Calculated properties

Task: estimate the the RPA on a second structure type (on r2SCAN's orbitals) result for chalcopyrite silver indium selenide.
Answer: RPA total energy of the α-NaFeO2-type polymorph relative to this structure 55 meV atom⁻¹ and absolute value of the energy difference ΔE with respect to the α-NaFeO2 structure type in the random-phase approximation 55 meV atom⁻¹

Task: estimate the r2SCAN+rVV10 result for the (010) facet of potassium hexaiodotellurate [P2_1/c].
Answer: surface energy 0.18 J/m²

Q: What does DFT-r2SCAN give for titanium tungsten oxide (Ti7W6O30) [P3] (remark: the magnetic order is undecided)?
A: The net magnetic moment μ is 0.04 μB per atom.

Q: What does G0W0 from r2SCAN give for Al4C4Si [Pnma]?
A: The calculated difference between the direct and fundamental G0W0 band gaps without excitonic effects is 0.03 eV.

Task: estimate the DFT-r2SCAN result for Mg2BN2Cl [C2/c].
Answer: crystallographic density Dx 2.28 g/cm3, decomposition energy (negative if stable) 2 meV atom⁻¹ and cohesive energy 4.80 eV atom⁻¹
Measurements on Mg2BN2Cl (orthorhombic) find a density of 2.385 g/cm³ (powder, X-ray density).

Task: estimate the DFT-r2SCAN result for vanadium nickel arsenide (VNiAs) [Pnma].
Answer: incompressibility 153 GPa

Q: What does DFT-r2SCAN give for indium fluoride [R-3c]?
A: The incompressibility is 20 GPa.

Q: What does DFT-r2SCAN give for Ba(ClO3)2·H2O [C2/c]?
A: The volume is 13.7 Å³ per atom.
In experiments on it, the volume is 13.44 Å³/atom (diffraction).